With r2SCAN, we obtain for jeppeite (potassium hexatitanate) [No. 12] a magnetic moment of 0.00 μB per atom.

Calculations on the (013) surface of Y2Ir2Al [Immm] with r2SCAN yield a work function of 3.54 eV.

With HSE06, we obtain for Cu3ZnNi4V16O48 [C2] (remark: the magnetic order is undecided) a largest atomic moment of 1.71 μB, a magnetisation of 0.13 T and a lead of parallel spins over the best other order of 0.0 meV per magnetic atom.

With r2SCAN, we obtain for cubic LiRhAl2 (111) [No. 225] an adsorption energy of C by r2SCAN of 3.145 eV, an adsorption energy of CH3 by r2SCAN of 0.18 eV and an adsorption energy of C less that of CH3 by r2SCAN of 2.96 eV.

Calculations on monoclinic CsAuSnS3 [No. 12] with r²SCAN+rVV10 yield a magnetic moment of 0.00 μB per atom.

With r²SCAN+rVV10, we obtain for I-Cu2MoS4 [I-42m] an energy of a vacancy of S in a face of 2.99 eV.

Calculations on the (130) surface of orthorhombic strontium scandate (SrSc2O4) [No. 63] with r2SCAN yield a surface energy of 0.91 J/m².

Calculations on cubic Ag3VS4 [No. 215] with HSE06 yield a calculated band gap of 1.76 eV.

Calculations on monoclinic Fe5B2 [No. 15] with r2SCAN yield a shear modulus of 86 GPa and a Young's modulus of 226 GPa.

Calculations on the (210) surface of A15 Mo3Sn [Pm-3n] with PBEsol yield a surface energy of 2.49 J/m².

Calculations on delta-uranyl oxide with r2SCAN yield a swelling on filling with Li of -9.5 %, a mean voltage on filling with Li of 3.06 V, a mean binding energy of Li in the voids of 3.06 eV and an energy above rivals once filled with Li of -32 meV per atom.

With r2SCAN, we obtain for hexagonal nickel(II) telluride a density of 8.36 g/cm³, an energy above competing phases of 46 meV/atom, a cohesive energy of 3.61 eV/atom and a states at Fermi level of 0.62 per eV per atom. When NiTe (P63/mmc) is measured, the density is 8.37 g/cm³ (NiAs type, powder, X-ray density) and the cohesive energy is 660 kJ/mol, or 3.42 eV per atom (heats of formation).

Calculations on tetragonal CuHg2InS4 [No. 82] with the study of doping limits (r²SCAN, against HSE06's band edges) yield a n-type doping limit below the conduction-band bottom of -0.28 eV and a p-type doping limit above the valence-band top of 0.46 eV.

Calculations on the (121) surface of MgF2 [Pbca] with r2SCAN yield an ionization energy of 8.92 eV.

With r2SCAN, we obtain for Na2LaGe4 [Immm] a density of 4.68 g/cm³, an energy above competing phases of 22 meV/atom, a cohesive energy of 3.51 eV/atom and a states at Fermi level of 0.36 per eV per atom.

With G0W0@r²SCAN, we obtain for Sn3GeO8 [Immm] (start: r²SCAN) a least direct gap by G0W0 from r2SCAN of 3.37 eV and an excess of the least direct gap over the band gap by G0W0 from r2SCAN of 0.00 eV.

Calculations on interstitial H in KSr4(BO3)3 [Ama2] with r²SCAN, against HSE06's band edges yield a defect's donor level, below the conduction-band bottom of 2.29 eV, a defect's deepest level, from the nearer band edge of 2.29 eV, a defect's acceptor level, above the valence-band top of 3.70 eV and a formation energy of interstitial H⁺ at the valence-band top, from H2 gas of -1.95 eV.

Calculations on hexagonal Pt7B3 [No. 186] with r2SCAN yield a density of 17.88 g/cm³, an energy above competing phases of 85 meV/atom, a cohesive energy of 6.02 eV/atom and a states at Fermi level of 0.37 per eV per atom.

Calculations on cubic La3TlO [No. 221] with r²SCAN+rVV10 yield an energy of the cheapest swap of two unlike atoms of 3.64 eV.

Calculations on the (112) surface of Gd2Sb [I4/mmm] with r²SCAN+rVV10 yield a work function of 3.45 eV.

With r²SCAN+rVV10, we obtain for BiInS2 [Cmcm] a bulk modulus of 40 GPa.

Calculations on hexagonal LaNi5In [No. 194] with r2SCAN yield a volume of 14.8 Å³ per atom.

With r²SCANh, we obtain for Ca2SnO4 [Pbam] a volume of 12.9 Å³ per atom. In the lab, it shows a volume of 13.02 Å³/atom (diffraction).

With r2SCAN, we obtain for Ag2PdF5 [C2/c] a largest atomic moment of 0.52 μB, a magnetisation of 0.00 T and a lead of parallel spins over the best other order of -89 meV per magnetic atom.